DFT results

## BaCa3Se4 in P-6m2
r2SCAN meta-GGA results
E_form: -2.27 eV atom⁻¹

## YMn3O6 in C2/m
r2SCAN+U+rVV10 results
E_form: -2.44 eV atom⁻¹

## Mg3FeO4 in C2/m
r2SCAN+U results
E_form: -2.64 eV atom⁻¹

## BaTl4SnPo4 in R-3m
r2SCAN+rVV10 results
E_form: -0.51 eV atom⁻¹

## Hf6Re in P63/mmc
r2SCAN meta-GGA results
E_form: -0.01 eV atom⁻¹

## CuZr2NbS6 in P312
r2SCAN+rVV10 results
E_form: -1.39 eV atom⁻¹

## 12R-Ba4PrMn3O12
r2SCAN meta-GGA results
E_form: -2.69 eV atom⁻¹

## TiNiGa in P-62m
r2SCAN meta-GGA results
E_form: -0.58 eV atom⁻¹

## Cs3Li2In3Br12 in Pm
r2SCAN meta-GGA results
E_form: -1.47 eV atom⁻¹

## B9C2N9 in P3m1
r2SCAN meta-GGA results
E_form: -1.13 eV atom⁻¹

## Ag2TiTeO6 in R3
DFT (PBE) results
E_form: -1.29 eV atom⁻¹

## Fe5Rh3 in Im-3m
r2SCAN meta-GGA results
E_form: -0.21 eV atom⁻¹

## Bi2OS2 in P4/nmm
optB86b-vdW results
E_form: -0.76 eV atom⁻¹

## ZnV2O6 in C2
r2SCAN meta-GGA results
E_form: -2.29 eV atom⁻¹

## Sc2HfWOs2 in P4/mmm
r2SCAN meta-GGA results
E_form: -0.20 eV atom⁻¹

## Na2PtBr6 in Fm-3m
r2SCAN+rVV10 results
E_form: -0.92 eV atom⁻¹
experiment: Na2PtBr6 (phase not stated): formation enthalpy -221.8 kcal/mol, or -1.069 eV/atom (298 K)

## GaAl3O6 in R3
DFT (PBE) results
E_form: -2.67 eV atom⁻¹

## Yb4As2O in I4/mmm
r2SCAN meta-GGA results
E_form: -1.89 eV atom⁻¹

## GdRu2P2 in I4/mmm
r2SCAN meta-GGA results
E_form: -1.11 eV atom⁻¹

## LaCeSc2O6 in Pmc21
r2SCAN+U results
E_form: -3.91 eV atom⁻¹

## NaMn2HO2 in Cmc21
r2SCAN meta-GGA results
E_form: -1.36 eV atom⁻¹

## CrMnGaC in P63mc
DFT (PBE) results
E_form: -0.14 eV atom⁻¹

## K2Ba2Cu3F12 in C2/m
DFT (PBE) results
E_form: -2.54 eV atom⁻¹

## Au2Ga2Sb in P63/mmc
r2SCAN meta-GGA results
E_form: -0.14 eV atom⁻¹

## Th2MnAl4 in Cmcm
DFT (PBE) results
E_form: -0.32 eV atom⁻¹

## LuScFe3Co in R3m
r2SCAN meta-GGA results
E_form: -0.20 eV atom⁻¹

## LaMnO3 in C2/c
r2SCAN+U+rVV10 results
E_form: -3.03 eV atom⁻¹
experiment: LaMnO3 (Pnma): formation enthalpy -1425 kJ/mol (298.15 K, experimental standard enthalpy)

## Mn2CrHf2N5 in C2/m
r2SCAN meta-GGA results
E_form: -1.21 eV atom⁻¹

## Cs3Cr2Br3Cl6 in R3m
DFT (PBE) results
E_form: -1.49 eV atom⁻¹

## CaCuO2 in P4/mmm
HSE06 hybrid DFT results
E_form: -1.84 eV atom⁻¹

## AgCdF3 in R3c
r2SCAN meta-GGA results
E_form: -1.92 eV atom⁻¹

## NpV2PoO8 in Imm2
r2SCAN meta-GGA results
E_form: -2.45 eV atom⁻¹